DFT results

DFT (PBE) gives rhombohedral MgZnSi<sub>2</sub>O<sub>6</sub> (R3) a C<sub>44</sub> of 56.21 GPa, a maximum zone-centre vibrational frequency of the computational cell of 752.4 cm⁻¹, a Poisson's ratio from the Hill-averaged bulk and shear moduli of 0.280, an aggregate compressional wave velocity V<sub>P</sub> of 8.351 km s⁻¹, a transverse sound velocity v<sub>t</sub> of the polycrystalline aggregate of 4.613 km s⁻¹ and a θ<sub>D</sub> from the mean sound velocity of 730.4 K.
DFT (PBEsol) predicts that trigonal AgCu(11-20) (P3m1) (5.5 Å thick) has a DOS within ~0.2 eV of E<sub>F</sub> of 0.364 states/eV per atom.
PBE+D3(BJ) gives Cu2STe (P4mm) a lattice parameter along the a axis of 3.679 Å, a cell length c of 5.414 Å, a ρ of 6.498 g/cm^3, an average nearest-neighbor distance of 2.374 Å and a mean interlayer spacing ⟨d⟩ of 5.414 Å.
PBE+D3(BJ) gives a free-standing 2D crystal of rhombohedral Bi<sub>2</sub>Te<sub>3</sub> (R-3m) (3 ML) a calculated E<sub>g</sub> of 0.46 eV. Measurements on Bi2Te3 (rhombohedral tetradymite, R-3m) find a band gap of 0.14 eV (film, 10 layers, 300 K, ARPES).
r2SCAN meta-GGA predicts that cubic CdO(001) (Fm-3m) (14.1 Å thick) has an average nearest-neighbor distance of 2.347 Å, a slab thickness between the outermost nuclei of 11.77 Å and a shortest interatomic distance d<sub>min</sub> of 2.337 Å.
DFT (PBEsol) gives aluminum at the tungsten position in tetragonal WSiO<sub>4</sub> (I-4m2) (1 of 4 replaced) (remark: doubtful: it includes the strain energy of another functional's geometry) a substitutional energy of -5.09 eV.
DFT (PBEsol) gives a neutral vacant titanium site in tetragonal TiNiSi<sub>2</sub> (P4/mmm) (32-atom cell, μ<sub>i</sub> = μ<sub>i</sub>(pure element)) an E<sub>f</sub> of 1.75 eV.
PET-MAD-S 1.6+D3(BJ) (machine-learned potential) gives trigonal ordered Mg<sub>0.75</sub>Zn<sub>0.25</sub>I<sub>2</sub> (P-3m1) a volume of 33.2 Å^3/atom.
vdW-DF-C09 predicts that neutral antisite carbon on the germanium sublattice in rhombohedral Si<sub>2</sub>CGe (R3m) (28-atom supercell, +0.5% in-plane biaxial strain, (0001)-oriented in the ordered crystal's frame) has a DOS within ~0.4 eV of E<sub>F</sub> of 0.171 states/eV per atom.
EAM (force field) gives monoclinic TiWAl<sub>6</sub> (C2/m) (remark: doubtful: it relaxed to a cell whose proportions differ from the given one's by over 8%; without LO-TO splitting) a highest Γ-point phonon frequency of 288 cm⁻¹.
HSE06@PBE predicts that the (110) surface of MgO (F-43m) (9.8 Å film) has a calculated minimum vertical band gap of 4.618 eV. Experimentally, bulk MgO (NaCl type, Fm-3m) has a band gap of 8.0 eV.
DFT-LDA gives a sheet of MgAl2H8 (P-3m1) (3 layers) an IP of 7.53 eV.
SevenNet-0 (machine-learned potential) gives titanium at the vanadium position in rhombohedral VCoNiSi<sub>3</sub> (R3m) (1 of 4 replaced) a substitutional energy of -1.13 eV.
r2SCAN meta-GGA predicts that monoclinic Pb<sub>2</sub>SiGeO<sub>6</sub> (Cm) (remark: doubtful: it includes the strain energy of another functional's geometry) has a heat of formation of -1.64 eV per atom.
RPBE gives tetragonal Li<sub>2</sub>Sn<sub>5</sub>(100) (P4/mbm) (15.3 Å thick) a vacuum work function of 3.60 eV.
PET-OMat-S (machine-learned potential) predicts that orthorhombic ordered Ni<sub>2</sub>Ge<sub>0.5</sub>Si<sub>0.5</sub> (Pmn2<sub>1</sub>) has a volume of 11.4 Å^3/atom.